{"formula": "CsCu2NbTe4", "sg": "Ama2, no. 40", "xc": "HSE06 hybrid DFT", "calculated smallest valence-to-conduction band separation at the same k-point [eV]": 1.76}
{"formula": "LiLa2SbO6", "sg": "P2_1/c, no. 14", "case": "temperature: 300", "xc": "Boltzmann equation in PET-MAD, on a structure that the potential relaxed and DFT didn't", "proportion of lattice thermal conductivity due to interband phonon tunnelling at 300 K (Boltzmann transport, machine-learned interatomic potential) [%]": 14.79, "relative contribution of four-phonon processes to the scattering of heat-carrying modes at 300 K, from the Boltzmann transport equation with a machine-learned potential [%]": 3.8, "MFP below which phonons contribute 50% of κ_lat at 300 K (ML potential, BTE) [nm]": 21.6, "κ_lat (a axis, 300 K, MLIP-BTE) [W/mK]": 2.54, "BTE-calculated LTC along the b axis at 300 K using a machine-learning force field (MLFF) [W/mK]": 2.24, "κ_L along c at 300 K (MLIP-BTE) [W/mK]": 2.59}
{"formula": "Mg2Pb", "sg": "P42/mnm", "xc": "HSE06 hybrid DFT", "volume per atom [Å^3/atom]": 31, "experiment": "Mg2Pb (Fm-3m): volume 26.62 Å³/atom (diffraction)"}
{"formula": "Mg3N2", "sg": "Ia-3", "case": "gap: HSE06, wavelength: 193, period: 100, width: 30, height: 150", "xc": "an index that was given by hand", "remark": "with an index that was given by hand", "extinction ratio of the wire-grid polarizer at 193 nm [dB]": 46.7, "wire grid polariser transmission at 193 nm [%]": 28, "film refractive index at 193 nm": 2.23, "film extinction coefficient at 193 nm": 1.12}
{"formula": "CsCuO2", "sg": "R-3, no. 148", "xc": "r²SCAN+U", "calculated bandgap [eV]": 0.8}
{"formula": "Ca6FeN5", "sg": "P6_3/mcm, no. 193", "xc": "r2SCAN meta-GGA", "compression modulus [GPa]": 83}
{"formula": "Na4GaAlTa2O10", "sg": "Pmc21", "case": "(110) surface", "xc": "r2SCAN meta-GGA", "surface energy per unit area [J m⁻²]": 1.2}
{"formula": "W5SiB2", "sg": "I4/mcm, no. 140", "case": "spin-orbit: if heavy", "xc": "Eliashberg theory (on r²SCAN's linear response, with PBEsol's spin-orbit correction)", "intrinsic coherence length ξ_0 (r²SCAN, SOC-corrected where applicable) [nm]": 58, "spread of the SC gap Δ(k) over the FS (r2SCAN, incl. any SOC correction) [%]": 23, "λ_ep⟨(ħω)²⟩ in r²SCAN, including any correction for spin–orbit coupling [meV²]": 485}
{"formula": "HfO2 (hafnium(IV) oxide)", "sg": "C2/m, no. 12", "xc": "r2SCAN meta-GGA", "total magnetic moment per atom [Bohr magnetons per atom]": 0.0}
{"formula": "HfB2O5", "sg": "P2_1, no. 4", "xc": "HSE06 hybrid DFT", "calculated bandgap [eV]": 6.2}
{"formula": "C15b MgCu4Sn", "xc": "r2SCAN meta-GGA", "volume per atom [Å^3/atom]": 14}
{"formula": "Co3Mn10N13", "sg": "C2/m, no. 12", "xc": "r2SCAN meta-GGA", "compression modulus [GPa]": 241}
{"formula": "Ca4CrV3O12", "sg": "I4_1/a, no. 88", "xc": "r²SCAN+U", "total magnetic moment per atom [Bohr magnetons per atom]": 0.2}
{"formula": "orthorhombic cerium(III) vanadium(III) oxide", "xc": "r²SCAN+U", "theoretical density [g cm⁻³]": 6.60, "energy relative to competing phases [meV per atom]": -92, "experiment": "density 6.69 g/cm³ (perovskite, from unit-cell volume)"}
{"formula": "Zn4Sn2SeS3Cl8", "sg": "P2/c", "xc": "r²SCAN+rVV10 with independent particles and HSE06's gap", "polarization-dependent absorption edge shift [eV]": 1.26, "high-frequency dielectric constant ε_∞ in the independent-particle approximation": 4.08, "theoretical maximum solar cell efficiency for a film 500 nm thick [%]": 6.7, "optical absorption coefficient α at 589 nm [per μm]": 0.00}
{"formula": "KNbTe2", "sg": "P31m, no. 157", "xc": "r²SCAN+rVV10", "theoretical density [g cm⁻³]": 5.50, "energy relative to competing phases [meV per atom]": 56, "atomization energy per atom [eV atom⁻¹]": 3.95}
{"formula": "half-Heusler HfCoBi", "case": "gap: own, wavelength: 365, period: 100, width: 30, height: 150", "xc": "r²SCAN+rVV10, with independent particles", "film refractive index at 365 nm": 3.75, "film extinction coefficient at 365 nm": 3.16}
{"formula": "PtBe", "sg": "P2_13, no. 198", "xc": "r2SCAN meta-GGA", "heat of formation [eV atom⁻¹]": -0.7}
{"formula": "NbGaSi", "sg": "Fdd2", "xc": "r2SCAN meta-GGA", "total magnetic moment per atom [Bohr magnetons per atom]": 0.0}
{"formula": "ScFe", "sg": "Pm-3m, no. 221", "case": "u: 6.2, double counting: fixed, bands: r2scan, kelvin: 600", "xc": "r²SCAN+DMFT at 600 K with U = 6.2 eV and a fixed double counting", "relative change in resistivity for a tenfold reduction in the assumed scattering rate [%]": 68}
{"formula": "SnO (tin(II) oxide)", "sg": "P2_12_12_1, no. 19", "xc": "r2SCAN meta-GGA", "heat of formation [eV atom⁻¹]": -1.3, "experiment": "SnO (tetragonal, P4/nmm): formation enthalpy -286 kJ/mol"}
{"formula": "BaPd4Sb4", "sg": "Cmc2_1, no. 36", "case": "treated as non-magnetic", "xc": "r2SCAN meta-GGA", "theoretical density [g cm⁻³]": 8.11, "atomization energy per atom [eV atom⁻¹]": 3.73, "electronic density of states at the Fermi level N(E_F) [per eV per atom]": 0.463}
{"formula": "B1 magnesium monoxide", "case": "temperature: 300", "xc": "Boltzmann equation in PBEsol", "directionally averaged lattice thermal conductivity κ_l at 300 K from the phonon BTE with PBEsol force constants [W/mK]": 53.64, "smallest eigenvalue of κ_lat (PBEsol, phonon BTE, T = 300 K) [W/mK]": 53.64, "lattice thermal conductivity anisotropy κ_max/κ_min at 300 K (PBEsol, BTE)": 1.00, "average fractional linewidth Γ/ω at T = 300 K from the phonon BTE with PBEsol force constants [%]": 0.77, "fraction of lattice thermal conductivity due to wave-like tunneling at 300 K from the Boltzmann transport equation with PBEsol [%]": 0.41, "experiment": "thermal conductivity 52 W/(m K) (300 K, handbook value)"}
{"formula": "AuAlSnTe4", "sg": "I-4, no. 82", "xc": "HSE06+D3", "total magnetic moment per atom [Bohr magnetons per atom]": 0.0}
{"formula": "TlZn2AuTe4", "sg": "I-42m, no. 121", "xc": "HSE06 hybrid DFT", "calculated bandgap [eV]": 0.4}
{"formula": "Sr4Re6O19", "sg": "I23, no. 197", "xc": "r2SCAN meta-GGA", "elastic shear modulus [GPa]": 44, "Young modulus [GPa]": 119}
{"formula": "MgZnSn3O8", "sg": "P6_3mc, no. 186", "case": "temperature: 300", "xc": "HSE06 hybrid DFT", "HSE06 κ_ph(300 K) along the crystallographic c axis from the Peierls–Boltzmann equation [W/mK]": 6.84, "HSE06 isotope effect P = κ_pure/κ_nat − 1 on the lattice thermal conductivity at 300 K [%]": 2.7}
{"formula": "Nb3TeIBr3Cl3", "sg": "P3m1, no. 156", "xc": "r²SCAN, static, by perturbation theory", "maximum static SHG coefficient for parallel polarizations [pm/V]": 119.26, "powder average of the second-order non-linear coefficient d at zero frequency [pm/V]": 48.58}
{"formula": "SrSn2P2", "sg": "R-3m, no. 166", "xc": "r²SCAN+rVV10", "volume per atom [Å^3/atom]": 26}
{"formula": "(0001) CaZnSnP2 surface", "sg": "P6_3mc, no. 186", "xc": "r²SCAN+rVV10", "surface energy per unit area [J m⁻²]": 0.5}
{"formula": "TlCd4O4", "sg": "I4/m", "case": "(231) surface", "xc": "DFT (PBEsol)", "E_vac − E_F [eV]": 3.6}
{"formula": "(105) YNi2Si2 surface", "sg": "I4/mmm, no. 139", "case": "treated as non-magnetic", "xc": "r2SCAN meta-GGA", "surface energy per unit area [J m⁻²]": 1.8}